DFT results

Task: estimate the DFT-LDA result for tetragonal TiHg$_{2}$Se$_{4}$ (I-4, No. 82).
Answer: V/N 25.4 A^3/atom

Task: estimate the DFT-LDA result for orthorhombic Ti$_{2}$N$_{2}$FBr (Pmm2, No. 25).
Answer: V/N 13.8 A^3/atom

Task: estimate the DFT (PBEsol) result for cubic OsMg$_{2}$H$_{6}$ (Fm-3m, No. 225) (biaxially strained by +3% in the (111) plane).
Answer: V/N 8.4 A^3/atom

Q: What does r2SCAN meta-GGA give for trigonal SnPb$_{2}$Se$_{3}$ (P-3m1, No. 164)?
A: The V/N is 28.8 A^3/atom.

Task: estimate the DFT (PBE) result for cubic perovskite HfCaO$_{3}$.
Answer: V/N 13.8 A^3/atom

Q: What does DFT (PBEsol) give for monoclinic Sn$_{2}$Ni$_{3}$Sb$_{2}$ (C2/m, No. 12) (biaxially strained by +1% in the (100) plane)?
A: The V/N is 17.9 A^3/atom.

Q: What does DFT (PBEsol) give for hexagonal Pb$_{3}$Si (P-6m2, No. 187)?
A: The V/N is 27.5 A^3/atom.

Q: What does PET-OMat-S (machine-learned potential) give for hexagonal MoP (under an applied pressure of 10 GPa)?
A: The V/N is 13.9 A^3/atom.
Experiment gives MoP (P-6m2) at ambient pressure a volume of 14.35 Å³/atom (diffraction).

Task: estimate the WC result for hexagonal AlAgCo$_{2}$ (P-6m2, No. 187).
Answer: V/N 12.8 A^3/atom

Task: estimate the PBE+D3(BJ) result for Bi₄SSeTe₄ (C2/m) (at p = 4 GPa).
Answer: V/N 28.7 A^3/atom

Q: What does PET-OMAD-S (machine-learned potential) give for orthorhombic NiGe (Pnma) (+0.8% biaxial strain in the (010) plane)?
A: The V/N is 13.2 A^3/atom.
Experimentally, unstrained NiGe (Pnma) has a volume of 13.40 Å³/atom (diffraction).

Task: estimate the DFT (PBE) result for orthorhombic WMoO$_{6}$ (Amm2, No. 38) (biaxially strained by +1.6% in the (001) plane).
Answer: V/N 14.7 A^3/atom

Q: What does LAK give for NaCl-type ZrP?
A: The V/N is 19.0 A^3/atom.
When it is measured, the volume is 18.30 Å³/atom (diffraction).

Task: estimate the r2SCAN meta-GGA result for rhombohedral CoAgO$_{2}$ (R-3m, No. 166) (under uniaxial strain of +1.5% in the [0001] direction).
Answer: V/N 11.0 A^3/atom

Q: What does MACE-MPA-0+D3(BJ) (machine-learned potential) give for monoclinic Sn$_{2}$ZrHfS$_{8}$ (C2/m, No. 12) (under uniaxial strain of -0.5% in the [010] direction)?
A: The V/N is 22.9 A^3/atom.

Task: estimate the r2SCAN meta-GGA result for hexagonal Ga$_{2}$Sr (P6/mmm, No. 191) (under uniaxial strain of -0.8% in the [1-100] direction).
Answer: V/N 25.7 A^3/atom

Task: estimate the PET-MAD-S 1.6 (machine-learned potential) result for elpasolite LaLiCs$_{2}$Cl$_{6}$ (Fm-3m, No. 225).
Answer: V/N 30.7 A^3/atom

Task: estimate the PW91 result for beta-Ge3N4 (P63/m).
Answer: V/N 13.0 A^3/atom

Q: What does PBE+D3(BJ)-ATM give for hexagonal GaN (P6$_{3}$/mmc, No. 194)?
A: The V/N is 11.4 A^3/atom.
As measured, GaN (P63mc) has a volume of 11.52 Å³/atom (diffraction).

Q: What does DFT (PBEsol) give for trigonal GaInCu$_{2}$O$_{4}$ (P-3m1, No. 164)?
A: The V/N is 12.2 A^3/atom.

Q: What does SevenNet-0 (machine-learned potential) give for Ba2ScNbO6 (P4/mmm) (+0.5% uniaxial strain along [110])?
A: The V/N is 14.6 A^3/atom.

Task: estimate the DFT (PBEsol) result for V3WC4 (Pm-3m).
Answer: V/N 9.2 A^3/atom

Task: estimate the PET-MAD-S 1.6 (machine-learned potential) result for Ba2MgGe2O7 (P-421m).
Answer: V/N 16.3 A^3/atom

Q: What does MACE-MPA-0 (machine-learned potential) give for trigonal CdSiCS (P3m1, No. 156)?
A: The V/N is 16.6 A^3/atom.